We ran LDA (VWN) on AsSeBr [P6$_{3}$mc] and found that its calculated smallest direct gap is 1.112 eV. When tin oxide (Sn$_{3}$O$_{4}$) [Pbam] is calculated with r2SCAN meta-GGA, the calculated smallest direct gap is 1.422 eV. We ran HSE06 hybrid DFT on InGa$_{4}$PAs$_{4}$ [R3m] and found that its calculated smallest direct gap is 0.907 eV. We ran r2SCAN+rVV10 on cadmium mercury zinc sulfide (Cd$_{2}$Hg$_{3}$Zn$_{3}$S$_{8}$) [P3m1] and found that its calculated smallest direct gap is 0.657 eV. We ran MVS on platinum selenide (PtSe$_{2}$) [Fd-3m] (at the lattice parameters of PtS$_{2}$) and found that its calculated smallest direct gap is 1.126 eV. When Al$_{5}$PSb$_{4}$ [R3m] (under 4.5 GPa) is calculated with HSE06 hybrid DFT, the calculated smallest direct gap is 1.052 eV. When indium aluminum antimonide (InAl$_{5}$Sb$_{6}$) [C222] is calculated with HSE06 hybrid DFT, the calculated smallest direct gap is 1.773 eV. We ran DD-RSH-CAM on Zn$_{2}$SnSiN$_{4}$ [I-4] (under biaxial strain of +2% in the (001) plane) and found that its calculated smallest direct gap is 3.319 eV. When GaAlSeS [P3m1] (-2% biaxial strain in the (0001) plane) is calculated with GW (G0W0@r2SCAN), the calculated smallest direct gap is 3.673 eV. When GaAl$_{2}$PAs$_{2}$ [I-4m2] (under biaxial strain of +3.6% in the (001) plane) is calculated with HSE06 hybrid DFT, the calculated smallest direct gap is 1.702 eV. When Ag3VSSe3 [R3m] is calculated with PBEsol+U, the calculated smallest direct gap is 1.127 eV. When In2GaSb3 [I-4m2] is calculated with HSEsol, the calculated smallest direct gap is 0.185 eV. We ran DFT (PBEsol) on thallium calcium rhodium iodide (TlCaRhI$_{6}$) [P312] and found that its calculated smallest direct gap is 1.179 eV. We ran DD-PBE0 on TlCdFI$_{2}$ [P2$_{1}$/m] and found that its calculated smallest direct gap is 3.709 eV. When zinc-blende AlAs (under biaxial strain of +1% in the (111) plane) is calculated with HSE06 hybrid DFT, the calculated smallest direct gap is 2.667 eV. Experimentally, unstrained AlAs (F-43m) has a smallest direct gap of 3.0 eV (approximate). We ran DD-RSH-CAM+SOC on Ba2Cu2Cd2S5 [C2/m] (-1% uniaxial strain along [001]) and found that its calculated smallest direct gap is 2.705 eV. When unstrained Ba2Cu2Cd2S5 (C2/m) is measured, the band gap is 2.21 eV (UV-vis diffuse reflectance).